First-principles data

Task: estimate the G0W0 with the Bethe-Salpeter equation (from r2SCAN) result for tetragonal InPS4 in I-4 (remark: estimated for the indirect exciton, with the direct one at 3.79 eV).
Answer: calculated optical energy gap from BSE on top of G0W0 3.61 eV
As measured, it has a band gap of 3.44 eV.

Task: estimate the r2SCAN+rVV10 result for triclinic Nb2MoO6(SO4)2 in P-1.
Answer: shear elastic modulus 33 GPa and Young modulus 79 GPa

Task: estimate the r²SCAN result for monoclinic LaSc3Se6 in P21/m.
Answer: shear elastic modulus 32 GPa and Young modulus 84 GPa

Task: estimate the HSE result for monoclinic strontium monosilicide in P21/c.
Answer: calculated direct gap E_g^dir 0.90 eV and calculated band-gap energy (incl. SOC) 0.62 eV

Q: What does r²SCAN give for rhombohedral dysprosium oxide fluoride in R-3m (remark: 4f moments left out)?
A: The net magnetization is 0.00 μB/atom.

Task: estimate the derived from HSE06, and from the study of doping limits (r2SCAN, against HSE06's band edges) result for ZnAl2SiP4 in I-42m.
Answer: energy difference between the n-type and p-type doping limits 1.41 eV

Task: estimate the GGA-PBEsol result for cubic MgAuCd in F-43m.
Answer: heat of formation -0.30 eV per atom

Q: What does r²SCAN give for orthorhombic Co4Ni4PtAl in Cmmm?
A: The net magnetization is 0.99 μB/atom.

Task: estimate the r²SCAN result for tetragonal RuIrGa2 in P4/mmm.
Answer: ρ_calc 13.20 g cm⁻³, energy relative to competing phases 17 meV per atom, E_coh 5.20 eV per atom and DOS at the Fermi level 0.26 per eV per atom

Task: estimate the r2SCAN+rVV10 result for trigonal W18TcS35 in P3m1 (remark: the magnetic order is undecided).
Answer: maximum on-site magnetic moment 2.57 μB, saturation magnetic polarisation J_s 0.04 T and lowest energy among non-FM spin configurations, referenced to FM 0.0 meV per magnetic atom

Q: What does r²SCAN give for cubic Y(BF4)3 in Fm-3c?
A: The calculated VBM–CBM gap is 9.00 eV.

Task: estimate the HSE06, as a correction to r2SCAN result for orthorhombic calcium metatantalate (201) (against: InP).
Answer: ionization energy I from DFT-HSE06 7.54 eV and HSE06 electron affinity 2.38 eV

Q: What does r²SCAN give for tetragonal TiNbMo (001) in I4mm?
A: The surface energy is 1.90 J m⁻².

Q: What does r2SCAN+U give for orthorhombic PdGe7V8O32 in Fmm2?
A: The net magnetization is 0.00 μB/atom.

Q: What does r²SCAN give for the (101) surface of Ni2GaSi2 in I4/mmm (no spin) (remark: perhaps lowered by a distortion)?
A: The surface energy is 0.50 J m⁻².

Q: What does r²SCAN give for monoclinic Y2ThNi2 (10-1) in C2/m (NSP calculation)?
A: The surface energy is 1.10 J m⁻².

Q: What does r²SCAN give for monoclinic Nb2SiTe4 in P21/c?
A: The net magnetization is 0.00 μB/atom.

Task: estimate the r²SCAN result for cubic Ti7WC8 in P4332.
Answer: heat of formation -0.90 eV per atom

Q: What does r²SCAN give for monoclinic Tl2CeO3 in C2/m?
A: The bulk modulus B is 72 GPa.

Q: What does r²SCAN give for orthorhombic ZnGaO(BO3) in Pnma?
A: The heat of formation is -2.13 eV per atom.

Task: estimate the r²SCAN result for orthorhombic Ni4GaP in Pmc21.
Answer: shear elastic modulus 48 GPa and Young modulus 132 GPa

Q: What does r2SCAN+rVV10 give for rhombohedral La7BiO12 in R-3?
A: The ρ_calc is 6.29 g cm⁻³, the energy relative to competing phases is 63 meV per atom and the E_coh is 6.70 eV per atom.

Q: What does HSE give for rutile (titania)?
A: The calculated direct gap E_g^dir is 3.39 eV.
Experiment gives it a smallest direct gap of 3.2 eV (rutile).

Task: estimate the r²SCAN result for D019 Fe3Sn (21-30) in P63/mmc.
Answer: surface energy 1.38 J m⁻²

Task: estimate the r²SCAN result for triclinic Zr8Ge8Sb2AsTe5 in P1.
Answer: heat of formation -0.78 eV per atom

Task: estimate the r²SCAN result for monoclinic Ba5In3HfTa3O18 in P2/m.
Answer: shear elastic modulus 87 GPa and Young modulus 221 GPa

Q: What does an optimally tuned hybrid (PBE-based, with a spin-orbit correction) give for orthorhombic Y2TiO5 in Pnma?
A: The excess of the minimum direct energy gap over E_g as predicted by the optimally tuned hybrid is 0.13 eV.

Task: estimate the r²SCAN result for rhombohedral CaThPd6B (21-31) in R3m.
Answer: surface energy 1.36 J m⁻²

Task: estimate the r2SCAN+U result for tetragonal Ba3Ti2O7 in I4/mmm.
Answer: ρ_calc 6.00 g cm⁻³ and energy relative to competing phases 0 meV per atom

Q: What does r²SCAN give for tetragonal TaInSi in P4/nmm?
A: The heat of formation is -0.03 eV per atom.

Q: What does r²SCAN give for hexagonal TiSn2 (11-21) in P6222?
A: The surface energy is 0.95 J m⁻².

Q: What does r2SCAN+rVV10 give for tetragonal Li2Mg5Ti3O5N3F2 in P4mm?
A: The net magnetization is 0.00 μB/atom.